DFT results

[LDA] tetragonal Na₂Si₂O₅ (space group P4/mmm): cell volume per atom = 9.4 Å3/atom; vs experiment: Na2Si2O5 (P21/c): volume 13.64 Å³/atom (diffraction)
[PBE] HfTi3Si2Ge2 (space group Pm), -1.2% uniaxial strain along [100]: cell volume per atom = 16.1 Å3/atom
[PET-OMat-S (machine-learned potential)] orthorhombic ZnGeN₂ (space group Pmn2₁): cell volume per atom = 12.0 Å3/atom; vs experiment: ZnGeN2 (Pna21): volume 11.40 Å³/atom (diffraction)
[MACE-MPA-0 (machine-learned potential)] tetragonal Na₃NbO₈ (space group I4̄2m): cell volume per atom = 13.5 Å3/atom
[WC] hexagonal AgCl (space group P6₃mc): cell volume per atom = 25.6 Å3/atom; vs experiment: AgCl (Fm-3m): volume 21.33 Å³/atom (diffraction)
[PET-MAD-S 1.6 (machine-learned potential)] cubic LiRuGa₂ (space group Fm3̄m): cell volume per atom = 13.5 Å3/atom; vs experiment: volume 14.03 Å³/atom (diffraction)
[optB88-vdW] L12 NbZn₃: cell volume per atom = 15.4 Å3/atom; vs experiment: volume 15.22 Å³/atom (diffraction)
[PBE] monoclinic In₃BN₄ (space group Pm): cell volume per atom = 13.3 Å3/atom